Calculated properties

crystal; space group; case; theory; remark; result; experiment
AgPd4Y; F-43m; -; HISS; -; density of states N(E) averaged over approximately E_F ± 0.2 eV 0.578 states/eV per atom; -
B4CuNi3Pr2; C222; -; DFT-HSE06; -; "density of states N(E) averaged over approximately E_F ± 0.2 eV 0.402 states/eV per atom; DOS spin polarization near E_F 23.65 %; largest local magnetic moment (spin contribution) 2.058 μB"; -
LaNi4Ge; Cmmm; -; SG4; -; density of states N(E) averaged over approximately E_F ± 0.2 eV 0.659 states/eV per atom; -
Ba2NiO6Se; Fm-3m; -; PBEsol+SOC; not the ground state; "density of states N(E) averaged over approximately E_F ± 0.2 eV 0.500 states/eV per atom; largest local magnetic moment (spin contribution) 1.450 μB; max. abs. orbital moment on a single atom 0.279 μB"; -
AuGa; Pnma; -; DFT (LDA); doubtful; density of states N(E) averaged over approximately E_F ± 0.2 eV 0.229 states/eV per atom; -
CdSnSeTe; R3m; on the lattice of CdZnSeTe; DFT-r2SCAN; doubtful: a control may not isolate what it is meant to, or may not be quite as described; "density of states N(E) averaged over approximately E_F ± 0.2 eV 0.519 states/eV per atom; average Fermi velocity 5.049 10⁵ m/s"; -
STeTi; P-3m1; -1.5% equibiaxial strain in (0001); HSEsol; -; density of states N(E) averaged over approximately E_F ± 0.2 eV 0.337 states/eV per atom; -
BiIn4; P-3m1; +1.6% strain along [1-100], no Poisson relaxation; DFT-r2SCAN; -; "density of states N(E) averaged over approximately E_F ± 0.2 eV 0.418 states/eV per atom; E_strain 1.108 meV atom⁻¹; uniaxial stress σ (positive in tension) 0.788 GPa"; -
Be5Ti; P6/mmm; -; MS2; -; density of states N(E) averaged over approximately E_F ± 0.2 eV 0.303 states/eV per atom; -
AsS4Sc4; I4/m; -; DFT-r2SCAN; -; density of states N(E) averaged over approximately E_F ± 0.2 eV 0.288 states/eV per atom; -
TaVTi4Ga2; I4/mmm; +1% biaxial strain in the (001) plane; DFT-PBEsol; -; "density of states N(E) averaged over approximately E_F ± 0.2 eV 1.256 states/eV per atom; DOS spin polarization near E_F -12.31 %; largest local magnetic moment (spin contribution) 0.883 μB; E_strain 0.741 meV atom⁻¹; direction-averaged in-plane stress σ_ip (positive for tension) 0.861 GPa"; -
CuPd2V; I-4m2; -; vdW-DF-cx; -; "density of states N(E) averaged over approximately E_F ± 0.2 eV 0.823 states/eV per atom; average Fermi velocity 2.760 10⁵ m/s; DOS spin polarization near E_F 58.97 %; largest local magnetic moment (spin contribution) 1.135 μB"; -
Cu3AlS4; I-42m; -; DFT-PBEsol; -; "density of states N(E) averaged over approximately E_F ± 0.2 eV 0.667 states/eV per atom; Voigt–Reuss–Hill shear modulus 23.51 GPa; VRH Young's modulus 65.06 GPa; elastic constant C11 106.3 GPa; elastic constant C12 86.84 GPa; elastic constant C13 83.07 GPa"; -
D03 Fe3Ge; -; -2.4% axial strain in the [111] direction; optB88-vdW; -; "density of states N(E) averaged over approximately E_F ± 0.2 eV 0.785 states/eV per atom; average Fermi velocity 2.595 10⁵ m/s; DOS spin polarization near E_F -22.10 %; largest local magnetic moment (spin contribution) 2.517 μB; E_strain 7.086 meV atom⁻¹; uniaxial stress σ (positive in tension) -8.395 GPa"; unstrained Fe3Ge (Pm-3m): ordered moment 2.2 μB (for Fe, by magnetisation measurements)
C49 titanium disilicide; -; +2% equibiaxial strain in (100); DFT-HSE06; -; "density of states N(E) averaged over approximately E_F ± 0.2 eV 0.193 states/eV per atom; E_strain 10.06 meV atom⁻¹; direction-averaged in-plane stress σ_ip (positive for tension) 5.560 GPa"; -
Al3CoNiRu; P3m1; -; SCAN; -; density of states N(E) averaged over approximately E_F ± 0.2 eV 0.426 states/eV per atom; -